Q: What does PET-OMAD-S (machine-learned potential) give for β-MoB (Cmcm) (at 5 GPa)?
A: The atomic volume is 10 A^3/atom.
Experiment gives MoB (I41/amd) at ambient pressure a volume of 10.23 Å³/atom (diffraction).

Q: What does GW (G0W0@PBE) give for Cd2SSe (P3m1) (-4.5% biaxial strain in the (0001) plane)?
A: The computed bandgap is 1.3 eV.

Task: estimate the DFT (PBEsol) result for orthorhombic K₃LiZn₂S₄ (Imm2, #44) (under 5 GPa).
Answer: atomic volume 20 A^3/atom

Task: estimate the DFT (PBEsol) result for hexagonal WMo₇N₈ (P-6m2, #187).
Answer: computed bandgap 0.0 eV

Task: estimate the r2SCAN meta-GGA result for Rb6ClBr5 (C2/m) (+0.5% biaxial strain in the (100) plane).
Answer: longest Rb–neighbour distance in the first coordination sphere 4.177 angstrom and ε_⊥ (normal to the (100) plane) -0.319 %

Q: What does DFT (PBEsol) give for tetragonal La₂NiSiO₆ (P4/mmm, #123) (remark: doubtful)?
A: The largest on-site spin moment is 0.454 μ_B.

Q: What does r2SCAN meta-GGA give for orthorhombic GeSnSe₄ (Imma, #74) (lattice fixed to that of TiSnSe₄)?
A: The nearest-neighbor distance averaged over all atoms is 2.606 angstrom and the mean bond length between the Ge site and its 6 nearest neighbours is 2.584 angstrom.

Task: estimate the DFT (PBE) result for monoclinic RbFeTe₂ (C2/c, #15) (ε_biax = +0.75% in the (100) plane) (remark: doubtful).
Answer: electron band mass 2.42 m0

Task: estimate the SevenNet-0 (machine-learned potential) result for orthorhombic HfVO₄ (Cmmm, #65) (ε_[100] = +0.8%, uniaxial).
Answer: ΔE vs. the undeformed cell 0.703 meV/atom and axial stress under uniaxial loading (tensile positive) 2.425 GPa

Q: What does DFT (PBE) give for monoclinic IrPtNi₂Si₄ (Pm, #6)?
A: The atomic volume is 14 A^3/atom.

Q: What does DFT (PBE) give for monoclinic Ni₄GeSi₃ (Pm, #6) (ε_[100] = +1%, uniaxial)?
A: The computed bandgap is 0.0 eV.

Task: estimate the DFT (PBE) result for tetragonal BaPbSn₂O₆ (P4/mmm, #123) (ε_[110] = -2%, uniaxial).
Answer: ΔE vs. the undeformed cell 4.075 meV/atom and axial stress under uniaxial loading (tensile positive) -4.374 GPa